DFT results

formula  symmetry  case  method  remark  theoretical band gap [eV]  experiment
MgSnN2  R3m  at 3 GPa  r²SCAN  doubtful: the gap is so narrow that the bands may be crossed or inverted  0.13  MgSnN2 (alloy, Fm-3m) at ambient pressure: band gap = 2.3 eV
orthorhombic BeBrCl  Pbam  [001] axis strained uniaxially by -2%  HSE06@PBE  -  6.87  -